DFT results

With PBE+D3(BJ), we obtain for monoclinic VPt3S8 [P2/m] a mean density of states in a window of roughly ±0.4 eV centred on E_F of 0.337 states/eV per atom, a degree of spin polarisation around E_F of 62.15 % and a largest local magnetic moment (spin contribution) of 1.247 μ_B.

With optB88-vdW, we obtain for K2BrCl [P4/mmm] a formation energy from the elements of -2.1 eV atom⁻¹.

With r²SCAN+D3(BJ), we obtain for trigonal LaInTe3 [P3m1] an elastic stiffness coefficient c33 of 33.23 GPa, an elastic stiffness coefficient c44 of 11.44 GPa and a Poisson's ratio (Hill) of 0.306.

Calculations on AuPSSe [R3m] (at 3 GPa) with revPBE (remark: doubtful: the k-points may have missed a band edge, or a crossing of bands) yield a theoretical direct band gap of 1.153 eV.

Calculations on orthorhombic RhSBr [Pmmn] with rev-vdW-DF2 yield a cell length a of 3.566 Å, a lattice constant b of 4.630 Å, a lattice parameter c of 7.942 Å, a ρ_calc of 5.443 g cm⁻³ and an average distance from each atom to its closest neighbor of 2.406 Å.

With LDA, we obtain for hexagonal Mg2PrCu9 [P6_3/mmc] a volume per atom of 14 A^3/atom.

Calculations on tetragonal GeSn3O4 [P4mm] with SevenNet-l3i5 (machine-learned potential) (remark: doubtful: it includes the strain energy of another functional's geometry) yield a formation energy from the elements of -1.2 eV atom⁻¹.

As measured, Sb (R-3m) at ambient pressure has a bulk modulus of 42 GPa (298 K). Calculations on Sb [Pm-3m] (at 0.5 GPa) with r²SCAN yield a B_0 of 66 GPa.

Calculations on hexagonal HfGa [P-6m2] with GGA-PBE yield a mean density of states in a window of roughly ±0.2 eV centred on E_F of 1.066 states/eV per atom and an average electron speed at the Fermi level of 3.951 10⁵ m/s.

Calculations on CdGeN2 [R3m] (on the lattice of CdSiN2) with GGA-PBE yield an average distance from each atom to its closest neighbor of 1.890 Å and an avg. 1NN shell distance (Ge site) of 1.732 Å.

As measured, In2S3 (R-3c) has a volume of 21.83 Å³/atom (diffraction). With PET-OMat-S+D3(BJ) (machine-learned potential), we obtain for γ-In2S3 [P-3m1] a volume per atom of 22 A^3/atom.

In the lab, C (diamond, Fd-3m) shows a bulk modulus of 442 GPa (ultrasonic measurement). With GFN1-xTB (tight binding), we obtain for rhombohedral graphite (C) [R-3m] (started as R-3m (form 1)) a B_0 of 181 GPa.